DFT results

## Hf1 P4 V6 (P-6m2, #187), on the lattice of HfCr6P4
DFT-PBEsol results
N(E) within ~0.4 eV of EF: 0.783 states/eV per atom
Hill shear modulus: 96.13 GPa
polycrystalline Young's modulus (Hill): 260.3 GPa
c11: 421.4 GPa
c12: 273.1 GPa
c13: 227.7 GPa

## Ba1 Cu1 Lu1 Te3 (Cmcm, #63)
B3PW91 results
calculated minimum direct energy gap: 1.976 eV
median optical transition energy: 5.442 eV

## Bi3 Ni1 Rh4 Sr2 (P-4m2, #115), on the lattice of Sr2Rh4NiSb3
DFT-PBEsol results
average nearest-neighbor distance ⟨dNN⟩: 2.718 angstrom
average distance from the Bi site to its first coordination shell: 2.596 angstrom

## CsRb2RhO4 (I-4m2), -3% uniaxial strain along [001], other dimensions held
hybrid DFT (HSE06) results
average nearest-neighbor distance ⟨dNN⟩: 2.262 angstrom
shortest O–X distance (X in the first shell): 1.836 angstrom
longest O–neighbour distance in the first coordination sphere: 1.836 angstrom

## AlB2-type CrB2 (P6/mmm), +2% biaxial strain in the (0001) plane
DFT (LDA) results
N(E) within ~0.2 eV of EF: 0.857 states/eV per atom
mean Fermi speed: 2.793 10⁵ m/s
spin polarization ratio near the Fermi energy: 15.93 %
max. atomic spin moment ms: 0.130 Bohr magnetons
experiment: unstrained CrB2 (hexagonal C32 (AlB2-type), P6/mmm): ordered moment = 0.5 μB (single crystal, for Cr, neutron scattering)

## Fe1 Mn1 Mo1 Zn1 (F-43m, #216)
vdW-DF2 results
net magnetization: 0.19 μB per atom

## Na2BePbP2 (P3m1)
DFT-PBEsol results
calculated density: 4.161 g/cm^3
average nearest-neighbor distance ⟨dNN⟩: 2.591 angstrom
a-axis lattice constant: 3.794 angstrom
c: 10.38 angstrom
mean Pb-site bond distance (CN = 3): 2.626 angstrom

## Hf3 Pt1 Sb2 Zr3 (P-62m, #189), -1% biaxial strain in the (11-20) plane
DFT (r2SCAN) results
N(E) within ~0.2 eV of EF: 0.528 states/eV per atom
E(ε) − E(0): 3.068 meV atom⁻¹
average in-plane stress (σxx + σyy)/2 (tensile > 0): -2.327 GPa

## ordered Cd0.6Zn0.4Te (Cm, #8), +1.6% biaxial strain in the (100) plane
DFT (r2SCAN) results
calculated energy gap: 1.21 eV
experiment: Cd0.6Zn0.4Te (alloy, F-43m): band gap = 1.84 eV (film, 4.5 K, exciton photoluminescence plus binding energy)

## Co1 Cs1 S2 (R3m, #160), on the lattice of CsIrS2
DFT (r2SCAN) results
bulk modulus K: 46 GPa

## Ca1 Ga1 N1 O1 (Pca21, #29)
SevenNet-l3i5 (machine-learned potential) results
atomic volume: 14.3 A^3/atom

## BaYAlO4 (I4mm)
SCAN+rVV10 results
atomic volume: 13.1 A^3/atom

## Pd1 Tl6 (P4/mmm, #123)
hybrid DFT (HSE06) results
N(E) within ~0.2 eV of EF: 0.400 states/eV per atom

## KLuTe2 (R-3m), on the lattice of KGdTe2
hybrid DFT (HSE06) results
calculated minimum direct energy gap: 3.202 eV

## Al1 B1 Ga1 Sb3 (Cc, #9), P1 order with 71% unlike pairs
PET-OMat-S (machine-learned potential) results
Hill shear modulus: 35.58 GPa
polycrystalline Young's modulus (Hill): 88.48 GPa
maximum zone-centre phonon frequency ω_max of the modelled cell: 501.8 cm-1
ΔE relative to the Cm configuration: -16.90 meV atom⁻¹
VRH Poisson's ratio: 0.243
empirically estimated Vickers hardness: 5.373 GPa

## V5Pt (C2/m)
DFT (r2SCAN) results
bulk modulus K: 222 GPa

## Al1 Ni4 W1 (F-43m, #216), on the lattice of WMn4Al
HSE03 results
remark: doubtful
max. atomic spin moment ms: 1.870 Bohr magnetons

## Al1 La1 O8 Ta2 (P2, #3)
WC results
remark: doubtful: it includes the strain energy of another functional's geometry
heat of formation: -3.00 eV/atom

## YTiAu6 (P1), P1 order with 67% unlike pairs
hybrid DFT (HSE06) results
remark: doubtful: it includes the strain energy of another functional's geometry
ΔE relative to the Pmm2 configuration: 7.920 meV atom⁻¹

## C3 N6 Y2 (C2/m, #12), +2.4% biaxial strain in the (001) plane
vdW-DF3-opt1 results
calculated energy gap: 2.42 eV

## Cd4 Cs1 O2 Rb3 Te4 (P1, #1)
SevenNet-l3i5 (machine-learned potential) results
Hill shear modulus: 8.57 GPa
polycrystalline Young's modulus (Hill): 22.08 GPa
VRH Poisson's ratio: 0.288
longitudinal sound speed in the polycrystalline material: 2.419 km s⁻¹
shear sound speed (polycrystalline): 1.320 km s⁻¹
Debye temperature from elastic constants: 136.2 K

## B1 Pd1 Pt1 (Cm, #8)
r2SCAN+rVV10 results
remark: doubtful: it includes the strain energy of another functional's geometry
ΔE relative to the Pmn21 configuration: 2.018 meV atom⁻¹

## zinc-blende cadmium sulfide
DFT (r2SCAN) results
directional harmonic mean hole mass ⟨1/mh*⟩⁻¹: 0.348 m₀
Hill shear modulus: 17.01 GPa
polycrystalline Young's modulus (Hill): 46.70 GPa
c11: 73.29 GPa
c12: 55.00 GPa
experiment: CdS (P63mc): shear modulus = 15 GPa, Young's modulus = 42 GPa; CdS (wurtzite, zincblende): hole mass = 0.8 m_e (300 K)

## C2N2O (Pbca)
r2SCAN+D3(BJ) results
calculated density: 1.559 g/cm^3
average nearest-neighbor distance ⟨dNN⟩: 1.183 angstrom
a-axis lattice constant: 6.563 angstrom
unit-cell parameter b: 12.15 angstrom
c: 7.267 angstrom
mean O-site bond distance (CN = 2): 1.302 angstrom